{"compound": "MoP", "space_group": "P-6m2", "observed": "volume 14.35 Å³/atom (diffraction)", "method": "DFT-PBE", "volume [Å³/atom]": 15}
{"compound": "WGeC2", "space_group": "R3m", "system": "constrained to the WSiC2 lattice", "method": "PBEsol+SOC", "density of states within about 0.2 eV of the Fermi level [states/eV per atom]": 0.311, "mean Fermi velocity [10⁵ m/s]": 4.066}
{"compound": "3R-AgInO2", "system": "pressure: 8 GPa", "observed": "AgInO2 (delafossite, R-3m): electron mobility 1.4 cm²/(V s) (film, 3.3e+20 carriers per cm³, 298 K, Hall mobility, n-type, Sn doped), electron mobility 1.4 cm²/(V s) (film, 3.3e+20 carriers per cm³, 298 K, Hall mobility, Sn-doped, degenerate n-type)", "method": "PBEsol on HSE06 bands+SOC", "electron mobility at 300 K (mean over directions) [cm²/(V s)]": 312.8, "electron mobility at 300 K (in the basal plane) [cm²/(V s)]": 266.3, "electron mobility at 300 K (along c) [cm²/(V s)]": 405.9, "hole mobility at 300 K (mean over directions) [cm²/(V s)]": 28.01, "hole mobility at 300 K (in the basal plane) [cm²/(V s)]": 29.90, "hole mobility at 300 K (along c) [cm²/(V s)]": 24.23}
{"compound": "B1 LuS", "system": "(001)-plane biaxial strain: +0.75%", "observed": "unstrained LuS (Fm-3m): volume 18.85 Å³/atom (diffraction)", "method": "DFT-PBEsol", "volume [Å³/atom]": 19}
{"compound": "SrGaGeH", "space_group": "P3m1", "system": "(0001)-plane biaxial strain: +1.5%", "method": "DFT-PBE", "calculated band gap [eV]": 0.2}
{"compound": "CaCSe3", "space_group": "R-3c", "method": "MACE-MPA-0 (machine-learned potential)", "remark": "doubtful: it relaxed to a cell whose proportions differ from the given one's by over 8%", "shear modulus (Hill average) [GPa]": 5.49, "Young's modulus (Hill average) [GPa]": 15.40, "elastic constant C11 [GPa]": 31.01, "elastic constant C12 [GPa]": 22.81, "elastic constant C13 [GPa]": 23.45, "elastic constant C33 [GPa]": 37.62}
{"compound": "Ti2CGe MAX phase", "space_group": "P63/mmc", "system": "-0.75% uniaxial strain along [0001]", "method": "RPBE", "volume [Å³/atom]": 14}
{"compound": "CsCl-type MgLa", "system": "[001] axis strained by +2%, remaining dimensions unchanged", "method": "DFT (r2SCAN)", "resistivity times mean free path, ρλ (in the basal plane) [10⁻¹⁶ Ω m²]": 16.53, "resistivity times mean free path, ρλ (along c) [10⁻¹⁶ Ω m²]": 15.42, "energy relative to the unstrained cell [meV/atom]": 1.682, "uniaxial stress, positive in tension [GPa]": 0.894}
{"compound": "ZnCu", "space_group": "Pmma", "observed": "ZnCu (Pm-3m): volume 12.77 Å³/atom (diffraction)", "method": "DFT (r2SCAN)", "volume [Å³/atom]": 12}
{"compound": "cristobalite-like BPO4", "system": "+3% biaxial strain parallel to (100), zero out-of-plane strain", "method": "PET-OMAD-S+D3(BJ) (machine-learned potential)", "energy relative to the unstrained cell [meV/atom]": 11.27, "mean in-plane stress, positive in tension [GPa]": 5.547}
{"compound": "SrAlSiH", "space_group": "P3m1", "method": "DFT-PBEsol", "bulk modulus [GPa]": 55}
{"compound": "MgCdAg2", "space_group": "P4/mmm", "observed": "MgCdAg2 (Fm-3m): volume 18.29 Å³/atom (diffraction)", "method": "PET-OMAD-S (machine-learned potential)", "volume [Å³/atom]": 18}